First-principles data

crystal, space group, system, experimental value, method, remark, result
LuMg2As2, "P-3m1, no. 164", -, -, DFT-HSE06, -, density of states within about 0.2 eV of the Fermi level 0.256 states/eV per atom
NbAsS, "Immm, no. 71", uniaxial strain ε = -1.5% along [001], -, DFT-HSE06, -, volume 17.3 Å³ per atom
RhCsSe2, "R3m, no. 160", -, -, PET-OMAD-S (machine-learned potential), -, volume 24.5 Å³ per atom
NiLaGe, "P-6m2, no. 187", -, -, HISS+SOC, -, density of states within about 0.2 eV of the Fermi level 0.529 states/eV per atom; mean Fermi velocity 5.023 10⁵ m/s
AlB2, "P6/mmm, no. 191", -, bulk modulus = 170 GPa, DFT (LDA), -, bulk modulus 200 GPa
AlB2-type TiB2, "P6/mmm, no. 191", -, -, DFT-r2SCAN, doubtful, Drude plasma energy (along c) 3.514 eV
stannite ZnCu2GeS4, "I-42m, no. 121", -, -, DFT-r2SCAN, -, formation energy -0.58 eV per atom
ordered CuScS0.5Te1.5, "C2, no. 5", (100)-plane biaxial strain: +1%, -, r2SCANh+SOC, -, volume 23.7 Å³ per atom
Pd3Zr2Si, "R-3m, no. 166", -, -, DFT-HSE06, -, density of states within about 0.2 eV of the Fermi level 1.089 states/eV per atom
RbKHgTe, F-43m, -, -, AM05, -, lowest optical phonon at the zone centre (negative if imaginary) 33.85 cm⁻¹
Na2SeI4, "I4/mmm, no. 139", -, -, DFT-r2SCAN, -, lowest optical phonon at the zone centre (negative if imaginary) -44.74 cm⁻¹; mean electronic relative permittivity 4.778; long-wavelength refractive index (mean over directions) 2.186
Bi2SrO4, "R-3m, no. 166", uniaxial strain ε = +1.5% along [11-20], -, HSE06+D3(BJ), -, computed band gap 3.14 eV
ZnAuZr, "Amm2, no. 38", -, -, DFT-HSE06, -, volume 17.8 Å³ per atom
In2MgSeSTe2, "P1, no. 1", -, -, MACE-MPA-0 (machine-learned potential), -, bulk modulus 27 GPa
B5N3PAs, "Imm2, no. 44", -, -, DFT-PBEsol, -, lowest optical phonon at the zone centre (negative if imaginary) 157.7 cm⁻¹; mean lattice thermal conductivity at 300 K 87.90 W/(m K); mean lattice thermal conductivity at 300 K with a single isotope of each element 92.46 W/(m K)
hexagonal LiO, "P6_3/mmc, no. 194", -, -, DFT-PBEsol, -, lowest optical phonon at the zone centre (negative if imaginary) 129.7 cm⁻¹; mean electronic relative permittivity 3.159; long-wavelength refractive index (mean over directions) 1.777; birefringence (extraordinary less ordinary index) 0.315
B3N2P, "I-4m2, no. 119", -, -, rev-vdW-DF2, doubtful: it includes the strain energy of another functional's geometry, formation energy -0.61 eV per atom
Cu, Fm-3m, -, volume = 11.81 Å³/atom (diffraction), DFT (LDA), -, volume 10.9 Å³ per atom
Al3RuMo2, "P6_3/mmc, no. 194", -, -, HSE12s+SOC, -, density of states within about 0.4 eV of the Fermi level 0.446 states/eV per atom
ZrSi2C3, "Imm2, no. 44", (100)-plane biaxial strain: -2.4%, -, PET-MAD-S 1.6 (machine-learned potential), -, volume 11.7 Å³ per atom
AgKGeCl6, "F-43m, no. 216", -, -, mTASK, -, electron effective mass 0.67 electron masses
ZnBa2Si, "Amm2, no. 38", -, -, DFT-PBEsol, -, lowest optical phonon at the zone centre (negative if imaginary) 60.44 cm⁻¹
Zr6BSi2, "P-62m, no. 189", -, -, DFT-r2SCAN, -, density of states within about 0.2 eV of the Fermi level 0.751 states/eV per atom
W2IrRh, Cmmm, -, -, PET-MAD-S 1.6 (machine-learned potential), -, volume 14.8 Å³ per atom